Computed values

* hexagonal HgWTe2 (No. 187): r2SCAN+D4 calculated band gap 1.22 eV
* tetragonal Ir3Si (No. 123): r²SCAN calculated band gap 0.00 eV
* monoclinic K3Ag2Au7Se6 (No. 12): HSE06 calculated band gap 2.44 eV
* trigonal K2Li4UO6 (No. 164): r²SCAN calculated band gap 2.40 eV
* Ba3Bi2TeO9 (P-3): r²SCAN calculated band gap 1.17 eV
* BaZn(BF4)F3 (P21): HSE06 calculated band gap 7.45 eV
* CsMg2Zn2P3 (P4/mmm): HSE06 with spin-orbit coupling calculated band gap 0.35 eV
* hexagonal LiAu3Sn4 (No. 186): PBE calculated band gap 0.00 eV
* B2 sodium chloride (No. 221): HSE06 calculated band gap 5.43 eV; vs experimental value: NaCl (Fm-3m): band gap 9.0 eV
* SrBe2N2 (I4/mcm): an optimally tuned hybrid with spin-orbit coupling calculated band gap 3.59 eV
* orthorhombic UNb2O7 (No. 63): r²SCAN calculated band gap 0.00 eV
* trigonal Bi3GaPoTe4 (No. 156): HSE06 calculated band gap 0.47 eV
* hexagonal CsLaS2 (No. 194): HSE06 calculated band gap 3.41 eV
* NaLiHgS2 (P3m1): DD-RSH-CAM with spin-orbit coupling calculated band gap 2.23 eV
* RbCu2Sb2 (I4/mmm): r2SCAN+rVV10 calculated band gap 0.00 eV
* Li5CuSe3 (Imm2): HSE06 calculated band gap 3.17 eV
* monoclinic NiVSe2 (No. 13): r²SCAN calculated band gap 0.10 eV
* monoclinic Be2Ga2Te4Se (No. 5): HSE06 calculated band gap 1.91 eV
* orthorhombic BaFe4O5 (No. 71): r2SCAN+U calculated band gap 1.79 eV
* CdNiF6 (R-3): r2SCAN+U calculated band gap 2.42 eV
* rhombohedral Y2RuGa3 (No. 166): r²SCAN calculated band gap 0.00 eV
* rhombohedral CrMn5AlGe (No. 160): r²SCAN calculated band gap 0.00 eV
* monoclinic Rb2Cu3V2S8 (No. 5): r²SCAN calculated band gap 0.00 eV
* trigonal Eu3Au2Zn2Sb4 (No. 164): r2SCAN+rVV10 calculated band gap 0.00 eV